Simulation summary

Formula & Symmetry & Case & Theory & Calculated band gap [eV] & experimental value \\
\hline
trigonal YScAu2Sn2 intermetallic & P3m1 & - & DFT-r2SCAN & 0.00 & - \\
HgSn4Se5 & R-3m & - & vdW-DF-C09 & 0.00 & - \\
tetragonal Ag2MgSiO4 & I-4 & - & r²SCAN0 & 3.38 & - \\
TiVS2 & P-31m & - & DFT-r2SCAN & 0.00 & - \\
tetragonal PbNbNO2 & P4/mmm & pressure: 6 GPa & DFT-PBEsol & 0.00 & - \\
monoclinic C5FeSe5 & C2/c & (100) biaxial strain, ε = +1% & DD-RSH-CAM & 2.68 & - \\
tetragonal iron palladium antimonide FePd5Sb & P4/mmm & ε_[110] = -2.25%, uniaxial & DFT-HSE06 & 0.00 & - \\
tetragonal Co2Rh3Al3 intermetallic & P4/mmm & - & DFT-HSE06 & 0.00 & - \\
rhombohedral Pb7S5SeTe & R3m & - & GAM & 0.69 & - \\
tetragonal yttrium orthoniobate & - & (001) biaxial strain, ε = -1% & DFT-HSE06 & 5.48 & unstrained YNbO4 (C2/c): band gap 4.1 eV (powder, absorption edge and luminescence excitation) \\
orthorhombic Hf7TiC2N2 & Pmm2 & - & HSE12s & 0.00 & - \\
cubic manganese rhodium cobalt silicide MnRhCoSi & F-43m & (001) biaxial strain, ε = -2% & HSE12 & 0.00 & - \\